Computed values

Q: What does PBEsol give for LaSi₂Ge₂ [P3̄m1] (remark: without LO-TO splitting)?
A: The top optical phonon is 316 cm-1.

Q: What does PET-MAD-S 1.6 (machine-learned potential) give for Hf₂TiC₃ [P3̄m1] (remark: without LO-TO splitting)?
A: The top optical phonon is 680 cm-1.

Q: What does PBEsol give for HfZrC [R3m] (remark: without LO-TO splitting)?
A: The top optical phonon is 590 cm-1.

Q: What does PBEsol give for SrCd₂Sb₂ [P3̄m1] (remark: without LO-TO splitting)?
A: The top optical phonon is 140 cm-1.

Task: estimate the PBEsol result for TiNbCN [Pmm2] (remark: without LO-TO splitting).
Answer: top optical phonon 600 cm-1

Task: estimate the PBEsol result for zincblende aluminum arsenide (at 2 GPa) (remark: without LO-TO splitting).
Answer: top optical phonon 364 cm-1
When AlAs (zinc blende, F-43m) at ambient pressure is measured, the highest zone-centre phonon is 363 cm⁻¹ (Raman).

Task: estimate the PBEsol result for carobbiite (potassium fluoride) (at 6 GPa) (remark: without LO-TO splitting).
Answer: top optical phonon 246 cm-1
Experiment gives KF (Fm-3m) at ambient pressure a highest zone-centre phonon of 185.8 cm⁻¹.

Q: What does PBE give for RhSe2 [P42/mnm] (remark: without LO-TO splitting)?
A: The top optical phonon is 248 cm-1.